Computed values

Measurements on In2O3 (Ia-3) find an optical gap of 3.7 eV (roughly, the onset of strong absorption, above a weak onset, at an unstated temperature). bixbyite In2O3 was studied in evGW0@r²SCAN, where its theoretical largest energy gap near the Fermi level equals 2.101 eV and its theoretical energy gap between occupied and unoccupied states equals 2.101 eV.
CsRb2Ag3Bi2 in R-3m was studied in r2SCAN, where its mean atomic volume equals 36.1 A^3/atom.